First-principles data

| Formula | Space group | System | Functional | Remark | Result | measured |
|---|---|---|---|---|---|---|
| Ti$_{3}$OsB$_{4}$ | Amm2, #38 | - | DFT (r2SCAN) | the magnetic order is undecided | net moment 0.03 μB per atom | - |
| stannite CuZn$_{2}$GaS$_{4}$ | - | - | r2SCAN+rVV10 | - | density 4.31 g/cm³; energy above competing phases 3 meV/atom; cohesive energy 3.68 eV/atom | - |
| ordered Cd$_{0.25}$Zn$_{0.75}$S | Pmn2$_{1}$, #31 | - | AMSET without the carriers' screening of phonons (r2SCAN's bands fitted to HSE06's, with spin-orbit coupling) | - | share of polar phonons in the pure crystal's scattering of holes at 600 K 96 %; ratio of the best axis's peak power factor with holes at 600 K by AMSET to the worst axis's at that doping 1.2; peak power factor with holes at 600 K by AMSET along the best axis 11.9 μW/(cm K²); conductivity with 10¹⁹ holes per cm³ at 600 K by AMSET 8 S/cm; mobility with 10¹⁹ holes per cm³ at 600 K by AMSET 5 cm²/(V s) | - |
| Cs2PbO2 | P-1 | - | r2SCANh | without LO-TO splitting | top optical phonon 510 cm⁻¹ | - |
| AgGaSiO$_{4}$ | R3c, #161 | - | DFT (r2SCAN) | - | hydrostatic piezoelectric coefficient 1.5 pC/N; least principal strain coefficient in a field along the polar axis -2.17 pC/N; largest piezoelectric shear coefficient 9.3 pC/N; largest coupling of a shear thickness vibration 5.1 % | - |
| BaIn$_{2}$Te$_{4}$ | Cccm, #66 | - | DFT (r2SCAN) | - | density 5.33 g/cm³; energy above competing phases -54 meV/atom; cohesive energy 3.26 eV/atom | - |
| LuZrSb | I4/mmm, #139 | - | DFT (r2SCAN) | - | bulk modulus 86 GPa | - |
| CaSnI$_{4}$ | P2/m, #10 | - | hybrid DFT (HSE06) | - | calculated band gap 3.08 eV | - |
| Cd$_{2}$ZnTe$_{3}$ | Imm2, #44 | temperature: 300, grain: 50 | DFT (r2SCAN) | - | lattice thermal conductivity along c at 300 K by the Boltzmann equation in r2SCAN 4.92 W/(m K); share of the lattice thermal conductivity in r2SCAN at 300 K that is left in grains of 50 nm 37.4 % | - |
| YMgO | Cmce | - | DFT (r2SCAN) | - | energy of formation -2.13 eV per atom | - |
| Hg4TeSeS2 | I-42m | - | r2SCAN+rVV10 | - | volume 28.6 Å³ per atom | - |
| InGaSe$_{3}$ | P6$_{1}$, #169 | - | r2SCANh | - | calculated band gap 2.43 eV | - |
| LaAu3In4 | P4/mmm | (101) surface | r2SCAN+rVV10 | - | surface energy 1.07 J/m² | - |
| α-tantalum hemicarbide | P$\bar{3}$m1, #164 | - | anisotropic Eliashberg theory in r2SCAN | - | superconducting temperature by anisotropic Eliashberg theory in r2SCAN 0.0 K | superconducting temperature 3.26 K |
| β-indium monoselenide | - | - | HSE06+D3 | - | energy of formation -0.59 eV per atom | InSe (R3m): formation enthalpy -118 kJ/mol (at 298 K) |
| face-centered cubic iridium | - | spin-orbit: if heavy | the bands' velocities (r2SCAN, with PBEsol's spin-orbit correction) | - | plasma energy in r2SCAN 10.10 eV | - |